Within optB88-vdW, Ti$_{3}$Mo$_{2}$ (space group R$\bar{3}$m) is found to have a volume of 16.2 Å³/atom.
Within MACE-MPA-0 (machine-learned potential), Cs$_{3}$ClBr$_{2}$ (space group P$\bar{3}$m1) is found to have a volume of 47.4 Å³/atom.
YNi (space group P2$_{1}$/m) was studied in DFT-r2SCAN, where its volume equals 20.1 Å³/atom. Measurements on YNi (Pnma) find a volume of 20.34 Å³/atom (diffraction).
Ga4PSb3 (space group R3m) was studied in DFT-PBEsol, where its volume equals 26.4 Å³/atom.
Within DFT-r2SCAN, Ti3WCo2 (space group P4/mmm) is found to have a volume of 13.9 Å³/atom.
Within DFT-HSE06, AlO (space group Immm) is found to have a volume of 12.5 Å³/atom.
Within GFN1-xTB (tight binding), CSi$_{7}$ (space group I$\bar{4}$2m) is found to have a volume of 18.7 Å³/atom.
Within DFT-r2SCAN, HfRu2P2 (space group I4/mmm) is found to have a volume of 14.5 Å³/atom.
Lu$_{2}$PbI$_{2}$ (space group R$\bar{3}$m) (-2.25% (0001) biaxial strain) was studied in BEEF-vdW, where its volume equals 36.0 Å³/atom.
Within DFT (LDA), löllingite (FeAs$_{2}$) is found to have a volume of 14.4 Å³/atom. In experiments on it, the volume is 15.24 Å³/atom (diffraction).
Ga$_{5}$AlN$_{4}$As$_{2}$ (space group P3m1) was studied in DFT-PBEsol, where its volume equals 14.7 Å³/atom.
Within DFT-r2SCAN, AlB4N5 (space group R3m) (at 5 GPa) is found to have a volume of 6.7 Å³/atom.
Hg3STeSe (space group P21, No. 4) was studied in DFT (LDA), where its volume equals 28.7 Å³/atom.
Within DFT-r2SCAN, CuInTe$_{2}$ (space group I$\bar{4}$2d) is found to have a volume of 30.3 Å³/atom. In experiments on CuInTe2 (I-42d), the volume is 29.33 Å³/atom (diffraction).
V$_{2}$Mn (space group I4/mmm) (-1% (110) biaxial strain) was studied in MS-B86bl, where its volume equals 12.0 Å³/atom.
Within DFT-r2SCAN, Fe$_{2}$Co (space group P$\bar{3}$m1) (-1.5% (0001) biaxial strain) is found to have a volume of 11.2 Å³/atom.
ZrAuF$_{6}$ (space group P$\bar{1}$) was studied in r2SCAN+rVV10+SOC, where its volume equals 14.8 Å³/atom.
TeOS (space group P21/m) was studied in rVV10, where its volume equals 19.3 Å³/atom.
Within r2SCAN+SOC, chalcopyrite CuGaTe$_{2}$ is found to have a volume of 27.4 Å³/atom.
Y$_{3}$Sc$_{3}$RhSi$_{2}$ (space group P$\bar{6}$2m) was studied in WC, where its volume equals 21.9 Å³/atom.
Within DFT-PBEsol, ZrVCoSi$_{2}$ (space group I$\bar{4}$m2) is found to have a volume of 14.3 Å³/atom.
AlBNP (space group Pmm2) was studied in DFT-PBEsol, where its volume equals 11.1 Å³/atom.
CoNi3 (space group P4/mmm) was studied in DFT-PBEsol, where its volume equals 10.4 Å³/atom.
Within PET-OMAD-S (machine-learned potential), ScPt$_{2}$Al$_{3}$ (space group P6/mmm) is found to have a volume of 16.4 Å³/atom.